normal spinel magnesium gallate, at 6 GPa
functional: PBE
calculated smallest direct gap: 3.631 eV

cubic calcium zirconate in Pm-3m
functional: PET-OMat-S (machine-learned potential)
average volume per atom: 14 Å^3/atom
measured: volume 12.99 Å³/atom (diffraction)

Mo4STe7 in P3m1, +0.75% shear strain between [1-100] and [11-20]
functional: rev-vdW-DF2
average nearest-neighbor distance ⟨d_NN⟩: 2.679 Å
distance from tellurium to the closest atom in its first coordination shell: 2.718 Å
maximum first-shell Te–neighbour separation r_max: 2.742 Å

B7N4P3 in R3m, +1.5% biaxial strain in the (0001) plane, other dimensions held
functional: PBEsol
D(E) averaged from about 0.4 eV below to about 0.4 eV above E_F: 0.035 states/eV per atom
E_strain: 5.796 meV per atom
average in-plane stress (tensile positive): 7.730 GPa